First-principles data

Task: estimate the r²SCAN result for La4FeCo3Si4 [P-42m].
Answer: bulk modulus B 53 GPa

Task: estimate the r²SCAN result for SnGe3O8 [P-421m].
Answer: bulk modulus B 236 GPa

Q: What does r²SCAN give for Al4Ba6Lu2O15 [P2/c]?
A: The bulk modulus B is 107 GPa.

Task: estimate the r²SCAN+D4 result for Bi2O3 [P-1].
Answer: bulk modulus B 46 GPa
Experiment gives Bi2O3 (alpha, monoclinic, P21/c) a bulk modulus of 85.4 GPa (powder, 300 K, high-pressure synchrotron XRD).

Task: estimate the r²SCAN result for BHfO8SiTa [I-4m2].
Answer: bulk modulus B 270 GPa

Q: What does r²SCAN give for Ir7Cu [Fm-3m]?
A: The bulk modulus B is 346 GPa.

Task: estimate the r²SCAN result for Ca36N12SnTe17 [C2].
Answer: bulk modulus B 49 GPa

Q: What does PBEsol give for B2OsTa2 [Pmmn]?
A: The bulk modulus B is 312 GPa.

Q: What does r²SCAN give for AlMn10N20Si9 [P1]?
A: The bulk modulus B is 192 GPa.

Task: estimate the r²SCAN result for BiNaO6PrSc [Pc].
Answer: bulk modulus B 137 GPa

Task: estimate the PBEsol result for N5Si4 [C2/m].
Answer: bulk modulus B 187 GPa

Q: What does r²SCAN give for Au3CuHf5 [I4mm]?
A: The bulk modulus B is 142 GPa.